[r2SCAN] Li4CuNI2 (Immm) (remark: without LO-TO splitting): highest zone-center phonon frequency = 611 cm⁻¹
[PET-MAD-S 1.6 (machine-learned potential)] AgCu₂In (Ama2) (remark: without LO-TO splitting): highest zone-center phonon frequency = 196 cm⁻¹
[PBEsol] LiAg2Sc3O6 (C2/m) (remark: without LO-TO splitting): highest zone-center phonon frequency = 652 cm⁻¹
[MACE-MPA-0 (machine-learned potential)] ordered Mo₀.₄W₀.₆C (Amm2) (remark: without LO-TO splitting): highest zone-center phonon frequency = 634 cm⁻¹
[PBEsol] Sr3Sc2O6 (I4/mmm) (remark: without LO-TO splitting): highest zone-center phonon frequency = 674 cm⁻¹
[PBEsol] LuSc₂InN₄ (I4/mmm) (remark: without LO-TO splitting): highest zone-center phonon frequency = 537 cm⁻¹
[HSE06] Nb₂ReZn (P4/mmm) (remark: without LO-TO splitting): highest zone-center phonon frequency = 242 cm⁻¹
[PBEsol] cristobalite-type boron arsenate, +1.2% biaxial strain in the (110) plane (remark: without LO-TO splitting): highest zone-center phonon frequency = 940 cm⁻¹
[BEEF-vdW] Mo3Ir (Pm-3n) (remark: without LO-TO splitting): highest zone-center phonon frequency = 261 cm⁻¹
[r2SCAN] HP-bismuth sesquioxide (P31c), +1.6% biaxial strain in the (0001) plane, other dimensions held (remark: without LO-TO splitting): highest zone-center phonon frequency = 563 cm⁻¹
[PET-OMat-S (machine-learned potential)] CoNiSn4 (R-3m) (remark: without LO-TO splitting): highest zone-center phonon frequency = 181 cm⁻¹
[HSE06] diiron trioxide (R3̄c) (remark: doubtful: the run may have ended in a false, metastable or unconverged electronic or spin state; without LO-TO splitting): highest zone-center phonon frequency = 729 cm⁻¹ [measured: highest zone-centre phonon = 614 cm⁻¹ (corundum-type alpha, powder, Raman)]
[r2SCAN+rVV10] GeNb₃C₃Sn (Pmm2), +1% biaxial strain in the (001) plane (remark: without LO-TO splitting): highest zone-center phonon frequency = 656 cm⁻¹
[PET-OMAD-S (machine-learned potential)] TiMo₃B₄ (Pmm2) (remark: without LO-TO splitting): highest zone-center phonon frequency = 689 cm⁻¹
[PET-OMat-S (machine-learned potential)] Cd5HgSe4Te2 (P3m1) (remark: without LO-TO splitting): highest zone-center phonon frequency = 179 cm⁻¹
[CHGNet 0.3.0+D3(BJ) (machine-learned potential)] LaIBr₂ (Cmc2₁), +1% uniaxial strain along [100] (remark: doubtful: it relaxed to a cell whose proportions differ from the given one's by over 8%; without LO-TO splitting): highest zone-center phonon frequency = 118 cm⁻¹